1. CoNiSi₂ (110) surface (space group Pmm2), thickness t = 6.5 Å: DFT (PBEsol) average nearest-neighbor distance ⟨dNN⟩ 2.292 Å, slab thickness between the outermost nuclei 4.403 Å, min. internuclear distance 2.212 Å
2. tantalum (110) surface (space group Im3̄m), thickness t = 13.9 Å: MS2 WF 4.8 eV [measured: work function 4.8 eV (bcc, (110) face)]
3. lithium iron arsenide (100) surface (space group P4/nmm), thickness t = 3.7 Å: DFT (PBEsol) (remark: doubtful) WF 4.2 eV
4. aluminum nitride, 2D form: SevenNet-l3i5 (machine-learned potential) in-plane ⟨Y2D⟩ 113.7 N/m
5. TiMoS4 (space group Cm), sheet, 2 layers: DFT (PBE) average DOS within approximately ±0.2 eV of the Fermi level 0.539 states/eV per atom
6. magnesium metasilicate perovskite (001) surface, thickness t = 7.1 Å: HSE06@PBE calculated lowest direct bandgap 5.303 eV [measured: bulk MgSiO3 (enstatite, Pbca): band gap 8.8 eV (300 K, normal-incidence specular reflectance)]
7. In₂Ga₂P₂SbAs (space group Pm): r²SCAN+D3(BJ) (remark: doubtful: it includes the strain energy of another functional's geometry) InGaPSb–InGaPAs mixing energy (Pmc21 endmembers as reference) 12.25 meV/atom
8. YSc₅N₆ (space group C2/m): DFT (PBE) (remark: without LO-TO splitting) highest phonon wavenumber at q = 0 (without LO–TO splitting) 630 cm⁻¹
9. SrCo₂Ge₂ (101) surface (space group I4/mmm), thickness t = 3.7 Å: DFT (PBEsol) average DOS within approximately ±0.2 eV of the Fermi level 1.066 states/eV per atom
10. YNbSe₄ (space group P6̄m2), neutral V_Nb defect, 24-atom simulation cell: PBE+D3(BJ) mean outward relaxation of the nearest neighbours around the defect 0.093 Å, displacement d_max of the most displaced host atom 0.108 Å
11. Ta₂NbGe₆ (space group C222), As_Ge defect (next to 5 Ge, 3 Nb and 2 Ta), substituted fraction x = 1/24: r2SCAN meta-GGA average DOS within approximately ±0.4 eV of the Fermi level 0.314 states/eV per atom
12. YScCl₆ (space group R3), 2D form, 2-layer-thick film: PBE+D3(BJ) calculated band gap 4.1 eV